Simulation summary

When unstrained BiCuOS0.5Se0.5 (alloy, P4/nmm) is measured, the band gap is 0.89 eV (infrared diffuse reflectance). We ran HSE06+D3(BJ) on tetragonal Bi2Cu2O2SSe (P4mm, tetragonal) (under uniaxial strain of +2.4% in the [001] direction) and found that its calculated electronic band gap is 1.47 eV.